Calculated properties

HSE gives Al5Co2Ta (space group I4/mmm) (at a pressure of 6 GPa) a density of states within about 0.2 eV of the Fermi level of 0.096 states/eV per atom.

GGA-PBEsol gives Ni5PtFeMn (space group Amm2) (uniaxial strain ε = +2% along [100]) a longest distance from Pt to its first shell of neighbours of 2.595 Å and a mean transverse strain of -0.681 %.

vdW-DF-cx predicts that C12H10Cl2CdN2O4 (space group P-1) (remark: doubtful) has a hole mass (harmonic mean over directions) of 1.776 m_e.

rev-vdW-DF2 gives PdV2Se6 (space group C2/m) a density of states within about 0.2 eV of the Fermi level of 0.685 states/eV per atom.

DSH predicts that VCaI4 (space group P2/m) has a calculated band gap of 5.2 eV.

r2SCAN-L gives Bi2O2Te (space group I4/mmm) (+4.5% [100]/[001] shear strain) an energy relative to the unstrained cell of 2.950 meV/atom and a shear stress of 1.100 GPa.

SevenNet-l3i5 (machine-learned potential) gives FeNb5 (space group C2/m) a bulk modulus of 178 GPa.

r2SCAN+D3(BJ) gives Sn3TiSSe7 (space group P3m1) (at a pressure of 2 GPa) a change in volume of -5.511 %.

HSE predicts that MgCdC2N4 (space group R-3m) has a calculated band gap of 4.3 eV.

GGA-PBEsol predicts that Ba3In2O6 (space group I4/mmm) (+1.5% uniaxial strain along [100], other dimensions held) has a hole mass (harmonic mean over directions) of 0.955 m_e, an energy relative to the unstrained cell of 1.432 meV/atom and a uniaxial stress, positive in tension of 2.091 GPa.

In experiments on unstrained InNb3 (Pm-3n), the volume is 18.64 Å³/atom (diffraction). PET-OMat-S (machine-learned potential) predicts that A15 InNb3 (uniaxial strain ε = -0.75% along [110]) has a volume of 19 Å³/atom.

HSEsol+SOC gives Sn2Cu2Ca (space group I4/mmm) a density of states within about 0.2 eV of the Fermi level of 0.281 states/eV per atom.

GGA-PBEsol predicts that InAlGa6As7Sb (space group Cm) (uniaxial strain ε = -1% along [001]) (remark: doubtful: the gap is so narrow that the bands may be inverted) has an electron effective mass of 0.03 m_e.

r²SCAN predicts that AgMg2O6Cl (space group R3) has a formation energy of -0.8 eV/atom.

PET-OMat-S (machine-learned potential) gives V4Mo3Co (space group P4/mmm) a shear modulus (Hill average) of 58.16 GPa, a Young's modulus (Hill average) of 159.7 GPa, an elastic constant C11 of 325.7 GPa, an elastic constant C12 of 154.2 GPa, an elastic constant C13 of 143.6 GPa and an elastic constant C33 of 345.6 GPa.

GGA-PBEsol predicts that ZnPbSe2 (space group R-3m) (at a pressure of 1.5 GPa) has a volume of 22 Å³/atom.

When C18H16N4O2 (P-1) at ambient pressure is measured, the volume is 9.43 Å³/atom (293 K, diffraction). r2SCAN+D3(BJ) gives C18H16N4O2 (space group P-1) (at a pressure of 6 GPa) a volume of 7 Å³/atom.

r2SCAN+rVV10 predicts that ZrTiPd2Si4 (space group Pm) (-1.5% biaxial strain in the (001) plane) has a density of states within about 0.2 eV of the Fermi level of 0.396 states/eV per atom.

GGA-PBEsol predicts that Ta3HgN (space group Cmcm) (on the lattice of Ta3ZnN) has a density of states within about 0.2 eV of the Fermi level of 0.444 states/eV per atom.

HSEsol predicts that Sn4CdS2Te3 (space group I4/mmm) has a density of states within about 0.2 eV of the Fermi level of 0.185 states/eV per atom.

SG4 gives InGa3Sb2As2 (space group P3m1) (+3.6% uniaxial strain along [1-100], other dimensions held) a calculated band gap of 0.0 eV.

LDA gives PbIn6Sr2 (space group P-3m1) (remark: doubtful: it includes the strain energy of another functional's geometry) a formation energy of -0.3 eV/atom.

r²SCAN predicts that In2NP (space group P3m1) (P3m1-ordered, unlike-pair fraction 12%) has a density of 5.623 g/cm³, a mean distance to the nearest neighbour of 2.306 Å, a lattice constant a of 3.863 Å and a lattice constant c of 25.10 Å.

HSE gives HfBi2N2S2 (space group I4/mmm) a calculated band gap of 0.2 eV.

BEEF-vdW predicts that NiTiSrAs2 (space group C2) (remark: doubtful: it includes the strain energy of another functional's geometry) has a formation energy of -0.8 eV/atom.

HSE06+D3 gives C4H12I4N2 (space group P-1) (at a pressure of 3 GPa) a longest distance from C to its first shell of neighbours of 1.090 Å and a change in volume of -16.13 %.

vdW-DF-cx predicts that SnAuSb (space group F-43m) (remark: without LO-TO splitting) has a highest zone-center phonon of 100 cm-1.

GGA-PBEsol gives Nb5Ta2 (space group I4/mmm) (+1% isotropic strain within the (001) plane) a density of states within about 0.2 eV of the Fermi level of 1.448 states/eV per atom, an energy relative to the unstrained cell of 2.389 meV/atom and a mean in-plane stress, positive in tension of 2.551 GPa.

AM05 predicts that WCuRbO4 (space group I-4) (+3% isotropic strain within the (001) plane) has a volume of 20 Å³/atom.

r²SCAN gives 2H-NiBaO3 (+2% isotropic strain within the (11-20) plane) a hole mass (harmonic mean over directions) of 2.033 m_e, an energy relative to the unstrained cell of 6.665 meV/atom and a mean in-plane stress, positive in tension of 4.213 GPa.

HSE predicts that Lu2SbO2 (space group I4/mmm) has a lowest optical phonon at the zone centre (negative if imaginary) of 57.62 cm⁻¹.

HSEsol predicts that BiKCl6 (space group R-3m) has a calculated band gap of 1.7 eV.